DFT-LDA predicts that rhombohedral In2SiS (11-20) (No. 160) (film thickness 6.4 Å) has a calculated smallest valence-to-conduction band gap at the same k-point of 0.359 eV.
Measurements on bulk YNbO4 (C2/c) find a band gap of 4.1 eV. PBE0@PBE predicts that a (0 0 1)-oriented surface of monoclinic YNbO4 (yttrium niobium oxide) (No. 4) (film thickness 15.8 Å) has a calculated smallest valence-to-conduction band gap at the same k-point of 4.738 eV.
GGA-PBE predicts that orthorhombic BaCa2F6 (barium calcium fluoride) (No. 71) has a calculated smallest valence-to-conduction band gap at the same k-point of 6.827 eV.
Measurements on GeSe (Pnma) find a smallest direct gap of 1.52 eV (nanostructure, 4 layers, diffuse reflectance). HSE06@PBE predicts that a sheet of alpha-GeSe (No. 62) (2-layer) has a calculated smallest valence-to-conduction band gap at the same k-point of 1.427 eV.
In experiments on MgZn2O3 (alloy, P63mc), the band gap is 3.99 eV (film, optical transmission). PBE+D3(BJ) predicts that trigonal MgZn2O3 (magnesium zinc oxide) (No. 156) has a calculated smallest valence-to-conduction band gap at the same k-point of 1.262 eV.
In the lab, BN (hexagonal (layered), P63/mmc) shows a smallest direct gap of 6.42 eV (film, 300 K, photocurrent excitation spectroscopy). GGA-PBEsol gives a sheet of hexagonal BN (No. 187) (2-layer) a calculated smallest valence-to-conduction band gap at the same k-point of 4.455 eV.
In experiments on PbBi2Se4 (R-3m), the band gap is 0.32 eV. HSE gives rhombohedral PbBi2Se4 (lead bismuth selenide) (No. 166) a calculated smallest valence-to-conduction band gap at the same k-point of 0.794 eV.
Experimentally, bulk WS2 (P63/mmc) has a smallest direct gap of 1.98 eV (300 K, A exciton transition energy, exciton binding not added). DFT-LDA gives a sheet of 2H-WS2 (2-layer) a calculated smallest valence-to-conduction band gap at the same k-point of 1.825 eV.
When BeTe (F-43m) is measured, the smallest direct gap is 4.2 eV. HSE predicts that wurtzite BeTe has a calculated smallest valence-to-conduction band gap at the same k-point of 3.483 eV.
As measured, bulk SnS2 (P-3m1) has a smallest direct gap of 2.88 eV (optical measurement). HSE06@PBE predicts that a sheet of 2H-SnS2 (4-layer) has a calculated smallest valence-to-conduction band gap at the same k-point of 2.584 eV.
Experimentally, C (Fd-3m) has a smallest direct gap of 7.06 eV (extrapolated to 0 K, by spectroscopic ellipsometry, on type IIa diamond, or 7.14 eV by another analysis of the spectra). r²SCAN predicts that a (1 1 0)-oriented surface of diamond (C) (film thickness: 3.8 Å, termination: H) has a calculated smallest valence-to-conduction band gap at the same k-point of 3.207 eV.
GGA-PBE gives tetragonal ZrOSe (1 0 0) (No. 129) (film thickness 3.6 Å) a calculated smallest valence-to-conduction band gap at the same k-point of 1.564 eV.
In experiments on ZnTe (P63mc), the band gap is 2.3 eV (nanostructure, micro-photoluminescence of single nanowires at room temperature). GGA-PBE gives hexagonal ZnTe (10-10) (No. 186) (film thickness 3.8 Å) a calculated smallest valence-to-conduction band gap at the same k-point of 2.094 eV.
As measured, bulk YVO4 (I41/amd) has an optical gap of 4.0 eV (approximate absorption edge). GGA-PBEsol predicts that zircon-type YVO4 (1 1 0) (film thickness 7.5 Å) has a calculated smallest valence-to-conduction band gap at the same k-point of 2.706 eV.
As measured, bulk SiC (cubic, F-43m) has a smallest direct gap of 6.0 eV (300 K). GGA-PBE gives 3C-SiC (1 1 0) (film thickness: 7.7 Å, termination: H) a calculated smallest valence-to-conduction band gap at the same k-point of 2.184 eV.
As measured, Lu2Si2O7 (C2/m) has an optical gap of 7.15 eV (10 K, exciton peak in synchrotron VUV luminescence excitation). HSE06@PBE gives thortveitite-type Lu2Si2O7 a calculated smallest valence-to-conduction band gap at the same k-point of 6.621 eV.
Measurements on bulk Sb2Se3 (orthorhombic, Pnma) find a smallest direct gap of 1.17 eV (298 K). HSE06@PBE predicts that a sheet of orthorhombic Sb2Se3 (No. 62) (3-layer) has a calculated smallest valence-to-conduction band gap at the same k-point of 1.345 eV.
HSE06@PBE gives a sheet of monoclinic Sb4S3Te3 (No. 8) (2-layer) a calculated smallest valence-to-conduction band gap at the same k-point of 0.676 eV.
In experiments on bulk AlP (cubic, F-43m), the smallest direct gap is 3.6 eV (4.2 K, at Γ point). PBE0@PBE predicts that 2H-AlP (11-20) (film thickness 11.7 Å) has a calculated smallest valence-to-conduction band gap at the same k-point of 3.250 eV.
Experiment gives bulk MoSe2 (P63/mmc) a smallest direct gap of 1.47 eV (single crystal, optical absorption). SCAN predicts that a sheet of 3R-MoSe2 (4-layer) has a calculated smallest valence-to-conduction band gap at the same k-point of 1.329 eV.
As measured, Al0.2Ga0.8As (alloy, F-43m) has a band gap of 1.76 eV (film, low temperature, -400 mV bias, photocurrent onset). PBE0@PBE predicts that a (1 0 0)-oriented surface of tetragonal Ga4AlAs5 (gallium aluminum arsenide) (No. 82) (film thickness 18.2 Å) has a calculated smallest valence-to-conduction band gap at the same k-point of 2.086 eV.
WC gives a (010) film of LaYO3 (lanthanum yttrium oxide) (approximately 8 Å thick, indexed in the unit cell of the ordered structure) a calculated smallest valence-to-conduction band gap at the same k-point of 3.687 eV.
r²SCAN predicts that trigonal SrCd2Sb2 (strontium cadmium antimonide) (No. 164) has a calculated smallest valence-to-conduction band gap at the same k-point of 0.431 eV.
HSE06@PBE gives rhombohedral In2TeSe (No. 160) a calculated smallest valence-to-conduction band gap at the same k-point of 0.570 eV.
Experiment gives bulk GeS (Pnma) a smallest direct gap of 1.6 eV (single crystal, room-temperature absorption). HSE06@PBE gives a sheet of orthorhombic GeS (1-layer slab) a calculated smallest valence-to-conduction band gap at the same k-point of 2.460 eV.
HSEsol gives a sheet of monoclinic Mo2SeTe3 (No. 11) (2-layer) a calculated smallest valence-to-conduction band gap at the same k-point of 1.547 eV.
HSE06@PBE gives a sheet of rhombohedral SnHfO3 (tin hafnium oxide) (No. 148) (2-layer) a calculated smallest valence-to-conduction band gap at the same k-point of 4.428 eV.
When MgZnO2 (alloy, P63mc) is measured, the band gap is 4.5 eV (film). PBE0@PBE gives a (10-10)-oriented surface of rhombohedral MgZnO2 (magnesium zinc oxide) (No. 166) (film thickness 3.5 Å) a calculated smallest valence-to-conduction band gap at the same k-point of 3.867 eV.
In the lab, CuI (F-43m) shows a band gap of 3.0 eV. PBE+D3(BJ) gives tetragonal CuI a calculated smallest valence-to-conduction band gap at the same k-point of 1.493 eV.
In the lab, B6As (R-3m) shows a smallest direct gap of 3.46 eV (film, room-temperature spectroscopic ellipsometry). HSE gives a (0001)-oriented surface of boron subarsenide (B6As) (film thickness 7.9 Å) a calculated smallest valence-to-conduction band gap at the same k-point of 2.240 eV.
Experimentally, bulk CdSe (sphalerite, F-43m) has a band gap of 1.7 eV (300 K, direct). HSEsol predicts that cubic CdSe (1 1 0) (No. 216) (film thickness 4.4 Å) has a calculated smallest valence-to-conduction band gap at the same k-point of 2.738 eV.
HSE predicts that orthorhombic InBAlAs3 (1 0 0) (No. 44) (film thickness 3.8 Å) has a calculated smallest valence-to-conduction band gap at the same k-point of 1.284 eV.